Calculated properties

Experimentally, LiMnO2 (Pmmn) at ambient pressure has an ordered moment of 3.69 μB (for Mn, 11 K, neutron powder diffraction). With PBE+U, we obtain for LiMnO$_2$ [#13] (at 6 GPa) a max. atomic spin moment m$_s$ of 3.707 Bohr magnetons.

Calculations on ordered Sc$_{0.5}$Al$_{0.5}$N [#160] (biaxial ε$_∥$ = +0.75%, (10$\bar{1}$0) plane) with mBJ (remark: doubtful: the k-points may have missed a band edge, or a crossing of bands) yield a calculated E$_g$ of 4.22 eV.

With rev-vdW-DF2, we obtain for GeS [#186] (remark: without LO-TO splitting) a maximum zone-center phonon frequency (no LO-TO splitting) of 330 cm-1.

With DFT (LDA), we obtain for ordered Hf$_{0.25}$Ti$_{0.75}$O$_2$ [#10] (-1.5% biaxial (100) strain at constant perpendicular cell length) an average nearest-neighbour interatomic distance of 1.933 Å, a minimum distance from O to its nearest neighbors of 1.923 Å and a distance from O to its farthest first-shell neighbor of 2.045 Å.

Calculations on In [#64] with revPBE yield an average DOS within approximately ±0.4 eV of the Fermi level of 0.345 states/eV per atom.

With PET-OMAD-S+D3(BJ) (machine-learned potential), we obtain for Re3S4Cl [P-1] (+3% biaxial strain in the (001) plane) a strain energy of 12.82 meV/atom and an avg. in-plane stress (+ = tension) of 3.280 GPa.

Calculations on CdHgTe2 [P3m1] with Stillinger-Weber (force field) (remark: without LO-TO splitting) yield a maximum zone-center phonon frequency (no LO-TO splitting) of 198 cm-1.

Calculations on CsMoF$_3$ [#221] with CHGNet 0.3.0 (machine-learned potential) yield a polycrystalline longitudinal elastic wave velocity v$_l$ of 4.488 km s⁻¹, a S-wave velocity of the polycrystalline material of 2.042 km s⁻¹ and a Debye temperature (elastic) of 254.0 K.